## CaIn₂Bi in P4/mmm, No. 123
r2SCAN results
unit cell dimension a: 4.621 Å
c-axis length: 5.271 Å
density ρ: 7.064 g/cc
⟨d_NN⟩: 3.267 Å

## NiAg₄Al₅ in P3m1, No. 156
r2SCAN results
unit cell dimension a: 2.880 Å
c-axis length: 21.75 Å
density ρ: 6.644 g/cc
⟨d_NN⟩: 2.668 Å

## MnFe9CoPt in P4mm
r2SCAN results
unit cell dimension a: 4.089 Å
c-axis length: 8.776 Å
density ρ: 9.185 g/cc
⟨d_NN⟩: 2.494 Å

## CaCoNiGe₂ in I4̄m2, No. 119
PBEsol results
unit cell dimension a: 3.964 Å
c-axis length: 10.12 Å
density ρ: 6.331 g/cc
⟨d_NN⟩: 2.479 Å

## GeTiO₃ in P4mm, No. 99
HSE06 results
unit cell dimension a: 3.721 Å
c-axis length: 4.623 Å
density ρ: 4.370 g/cc
⟨d_NN⟩: 1.896 Å
shortest center-to-vertex distance in the Ti coordination polyhedron: 1.677 Å
first-shell Ti bond distance (max.): 1.677 Å

## Al₄N₂PAs in R3m, No. 160
r2SCAN results
unit cell dimension a: 3.487 Å
c-axis length: 35.21 Å
density ρ: 3.250 g/cc
⟨d_NN⟩: 2.037 Å
shortest center-to-vertex distance in the N coordination polyhedron: 1.886 Å
first-shell N bond distance (max.): 2.080 Å

## ordered Cu₂GeSe₁.₅S₁.₅ in Pmm2, No. 25, Pmm2 order with 56% unlike pairs
r2SCAN results
unit cell dimension a: 3.871 Å
b-axis lattice constant: 11.39 Å
c-axis length: 5.412 Å
density ρ: 5.097 g/cc
⟨d_NN⟩: 2.299 Å

## ordered HfS₀.₅Se₁.₂₅Te₀.₂₅ in P3m1, No. 156
r2SCAN+D3(BJ) results
unit cell dimension a: 3.735 Å
c-axis length: 24.87 Å
density ρ: 7.189 g/cc
⟨d_NN⟩: 2.637 Å

## SiSn in P-3m1, +2% uniaxial strain along [11-20]
HSE06 results
unit cell dimension a: 4.243 Å
c-axis length: 13.85 Å
density ρ: 4.461 g/cc
⟨d_NN⟩: 2.535 Å
shortest center-to-vertex distance in the Si coordination polyhedron: 2.343 Å
first-shell Si bond distance (max.): 2.618 Å

## Mo3ReS6Te2 in Imm2, -0.75% biaxial strain in the (010) plane
r2SCAN+D3(BJ) results
unit cell dimension a: 3.203 Å
b-axis lattice constant: 26.02 Å
c-axis length: 5.577 Å
density ρ: 6.586 g/cc
⟨d_NN⟩: 2.449 Å
shortest center-to-vertex distance in the Re coordination polyhedron: 2.405 Å

## C₁₀H₂₀N₆NiO₈S₂ in P1̄, No. 2, at 0.5 GPa
rVV10 results
unit cell dimension a: 6.362 Å
b-axis lattice constant: 8.239 Å
c-axis length: 8.889 Å
density ρ: 1.887 g/cc
⟨d_NN⟩: 1.166 Å
shortest center-to-vertex distance in the S coordination polyhedron: 1.734 Å
measured: C10H20N6NiO8S2 (P-1): a = 6.389, b = 8.488, c = 8.948 Å (293 K, X-ray diffraction, on the paper's own axes)

## TaW₃Se₈ in P6̄m2, No. 187, -0.8% biaxial strain in the (0001) plane
r2SCAN+rVV10 results
unit cell dimension a: 3.320 Å
c-axis length: 26.27 Å
density ρ: 9.035 g/cc
⟨d_NN⟩: 2.545 Å
shortest center-to-vertex distance in the Se coordination polyhedron: 2.537 Å
first-shell Se bond distance (max.): 2.567 Å

## Mo₆Co₇ in R3̄m, No. 166
PBEsol results
unit cell dimension a: 4.688 Å
c-axis length: 25.13 Å
density ρ: 10.29 g/cc
⟨d_NN⟩: 2.446 Å
shortest center-to-vertex distance in the Co coordination polyhedron: 2.340 Å
first-shell Co bond distance (max.): 2.829 Å
measured: a = 4.767, c = 25.65 Å (W6Fe7 type (D8_5), ideal composition, hexagonal axes, X-ray diffraction)

## V₂WN₃ in P3, No. 143, -1% biaxial strain in the (0001) plane
r2SCAN results
unit cell dimension a: 4.938 Å
c-axis length: 5.488 Å
density ρ: 9.390 g/cc
⟨d_NN⟩: 1.961 Å
shortest center-to-vertex distance in the V coordination polyhedron: 1.891 Å
first-shell V bond distance (max.): 2.062 Å

## InTe in Fm-3m, +1.2% uniaxial strain along [111]
r2SCAN results
unit cell dimension a: 6.240 Å
density ρ: 6.629 g/cc
⟨d_NN⟩: 3.120 Å
shortest center-to-vertex distance in the In coordination polyhedron: 3.120 Å
first-shell In bond distance (max.): 3.120 Å
strain averaged over the two transverse directions: -0.404 %
measured: unstrained InTe (Fm-3m): a = 6.177 Å (298 K); unstrained InTe (tetragonal, I4/mcm): density = 6.29 g/cm³

## wurtzite-derived Mg₂SbN₃
r2SCAN results
unit cell dimension a: 10.25 Å
b-axis lattice constant: 5.894 Å
c-axis length: 5.357 Å
density ρ: 4.357 g/cc
⟨d_NN⟩: 2.008 Å